| Formula | Space group | System | Method | Remark | Result | observed |
|---|---|---|---|---|---|---|
| Sr2ZnN2 | I4/mmm | +2% biaxial strain in the (001) plane | DFT-PBEsol | - | lattice constant a 3.893 Å; lattice constant c 12.60 Å; density 4.674 g/cm³; mean distance to the nearest neighbour 2.084 Å; shortest distance from Zn to its first shell of neighbours 1.819 Å; longest distance from Zn to its first shell of neighbours 1.819 Å | unstrained Sr2ZnN2 (I4/mmm): a = 3.857, c = 12.935 Å (diffraction) |
| La2TiBiO6 | P4/mmm | - | revTPSS | doubtful: it includes the strain energy of another functional's geometry | formation energy -2.34 eV/atom | - |
| Ti2CN | R-3m | at 10 GPa | LDA (VWN) | - | density of states within about 0.2 eV of the Fermi level 0.313 states/eV per atom; mean Fermi velocity 6.261 10⁵ m/s | - |
| In2BP2As | P3m1 | - | HSE03 | - | calculated band gap 0.00 eV | - |